{"formula": "C12H12F4O8Zn", "sg": "P-1, #2", "xc": "r²SCAN+rVV10", "remark": "without LO-TO splitting", "maximum zone-center phonon frequency (no LO-TO splitting) [cm⁻¹]": 3154}
{"formula": "La3AgGeS7", "sg": "P6_3, #173", "xc": "DFT-r2SCAN", "remark": "without LO-TO splitting", "maximum zone-center phonon frequency (no LO-TO splitting) [cm⁻¹]": 419}
{"formula": "wurtzite AlN", "sg": "P6_3mc, #186", "xc": "DFT-r2SCAN", "remark": "without LO-TO splitting", "maximum zone-center phonon frequency (no LO-TO splitting) [cm⁻¹]": 740, "measured": "AlN (F-43m): highest zone-centre phonon 646 cm⁻¹ (film, infrared spectroscopic ellipsometry)"}
{"formula": "DyGaO3", "sg": "Pnma", "xc": "DFT-r2SCAN", "remark": "without LO-TO splitting", "maximum zone-center phonon frequency (no LO-TO splitting) [cm⁻¹]": 680}
{"formula": "TlGa3Cl8", "sg": "C2/m, #12", "xc": "r²SCAN+rVV10", "remark": "has imaginary modes; without LO-TO splitting", "maximum zone-center phonon frequency (no LO-TO splitting) [cm⁻¹]": 393}
{"formula": "CaMg5P4", "sg": "P-3m1", "xc": "DFT-r2SCAN", "remark": "without LO-TO splitting", "maximum zone-center phonon frequency (no LO-TO splitting) [cm⁻¹]": 357}
{"formula": "Sc5Ti3N8", "sg": "R-3m, #166", "xc": "DFT-r2SCAN", "remark": "without LO-TO splitting", "maximum zone-center phonon frequency (no LO-TO splitting) [cm⁻¹]": 686}
{"formula": "Zr2TiPt4Sb4", "sg": "I-42m, #121", "xc": "DFT-r2SCAN", "remark": "without LO-TO splitting", "maximum zone-center phonon frequency (no LO-TO splitting) [cm⁻¹]": 258}
{"formula": "KAlH4P4O14", "sg": "P-1", "xc": "r²SCAN+rVV10", "remark": "without LO-TO splitting", "maximum zone-center phonon frequency (no LO-TO splitting) [cm⁻¹]": 2948}
{"formula": "Be2(BO3)(OH)", "sg": "Pbca", "xc": "DFT-r2SCAN", "remark": "without LO-TO splitting", "maximum zone-center phonon frequency (no LO-TO splitting) [cm⁻¹]": 3600}
{"formula": "Cu2CdGeSeS3", "sg": "Cm", "xc": "DFT-r2SCAN", "remark": "without LO-TO splitting", "maximum zone-center phonon frequency (no LO-TO splitting) [cm⁻¹]": 364}
{"formula": "MoCoB", "sg": "Pnma, #62", "xc": "DFT-r2SCAN", "remark": "without LO-TO splitting", "maximum zone-center phonon frequency (no LO-TO splitting) [cm⁻¹]": 597}